DFT results

Within DFT (LDA), InP (remark: without LO-TO splitting) is found to have a highest zone-center phonon frequency of 303 cm-1. When InP (F-43m) is measured, the highest zone-centre phonon is 305 cm⁻¹ (zinc blende, single crystal, 300 K, Raman scattering).
Within mBJ, ScAlN₂ (space group P4/mmm) (+1.2% uniaxial strain along [110]) is found to have a hole mass (harmonic mean over directions) of 0.383 m_e.
Within PET-OMAD-S (machine-learned potential), AlB2-type ScB₂ is found to have an elastic constant C44 of 169.7 GPa, a highest zone-centre vibration of the computed cell of 766.4 cm⁻¹, a Poisson's ratio (Hill average) of 0.120, a longitudinal speed of sound in a polycrystal of 10.58 km/s, a transverse speed of sound in a polycrystal of 6.951 km/s and an elastic Debye temperature of 1058 K. Experiment gives ScB2 (P6/mmm) a Debye temperature of 790 K (calorimetric).
GaN (-2.25% biaxial strain in the (0001) plane, other dimensions held) was studied in DFT-PBEsol (remark: doubtful), where its mean in-plane stress, positive in tension equals -11.78 GPa.
Within DFT-PBE, epsilon-ZrH₂ (remark: doubtful) is found to have a mean Fermi velocity of 4.152 10⁵ m/s.
Within DFT-PBEsol, cubic Rb₂S (+1.6% biaxial strain in the (001) plane, other dimensions held) is found to have an energy relative to the unstrained cell of 0.908 meV/atom and a mean in-plane stress, positive in tension of 0.650 GPa.
PtSnO2 (space group R-3m) was studied in DFT-r2SCAN, where its density equals 9.774 g/cm³, its mean distance to the nearest neighbour equals 2.087 Å, its lattice constant a equals 3.299 Å, its lattice constant c equals 18.70 Å and its mean distance from the Sn site to its 6 nearest neighbours equals 2.180 Å.
3R-CuInO₂ was studied in DFT-r2SCAN (remark: doubtful), where its hole mass (harmonic mean over directions) equals 3.233 m_e.
Within PET-OMAD-S (machine-learned potential), TiWAlC (space group P-6m2) is found to have an elastic constant C44 of 127.6 GPa, a Poisson's ratio (Hill average) of 0.231, a longitudinal speed of sound in a polycrystal of 6.094 km/s, a transverse speed of sound in a polycrystal of 3.603 km/s and an elastic Debye temperature of 503.1 K.
Within DFT-r2SCAN, WGe₂Ru (space group Fm-3m) is found to have a density of states within about 0.2 eV of the Fermi level of 1.092 states/eV per atom and a mean Fermi velocity of 3.645 10⁵ m/s.
Within MACE-MPA-0 (machine-learned potential), AuGa2 (space group Fm-3m) (at 5 GPa) is found to have a volume of 18.7 Å³/atom. Experiment gives AuGa2 (Fm-3m) at ambient pressure a volume of 18.57 Å³/atom (diffraction).
Within GW (G₀W₀@PBE), MgO is found to have a computed band gap of 7.18 eV. In experiments on it, the band gap is 7.8 eV (rock-salt, approximate).
TaSb₂ (space group C2/m) (on the lattice of TaAs2) was studied in DFT (LDA), where its density of states within about 0.2 eV of the Fermi level equals 0.134 states/eV per atom.
Within DFT-PBEsol, NaCl-type KI (on the lattice of RbI) is found to have a computed band gap of 3.63 eV. Experiment gives unstrained KI (rocksalt, Fm-3m) a band gap of 6.0 eV.
O3-NaRhO2 (space group R-3m) was studied in DFT-PBE, where its volume equals 11.3 Å³/atom. In the lab, NaRhO2 (R-3m) shows a volume of 10.75 Å³/atom (diffraction).
TiSnC₂ (space group P-4m2) was studied in DFT-PBE (remark: doubtful: it includes the strain energy of another functional's geometry), where its formation energy equals 0.35 eV/atom.